Simulation summary

hexagonal zinc(II) selenide, (10-10) face, 6.9 Å thick by HSE06@PBE => electron affinity 3.49 eV; vs measured: ZnSe (cubic, F-43m): electron affinity 4.09 eV
β-indium monoselenide, two-dimensional (2D) nanosheet, 3L by HSE06+D3(BJ)-ATM => electron affinity 4.39 eV; vs measured: InSe (layered, R3m): electron affinity 4.45 eV (few layers)
ordered In0.6Al0.4P0.2As0.8 (space group R3m, No. 160), (11-20) face, 8.4 Å thick by DFT (PBE) => electron affinity 3.96 eV
MgFeClI3, two-dimensional (2D) nanosheet by LAK (remark: doubtful) => electron affinity 4.75 eV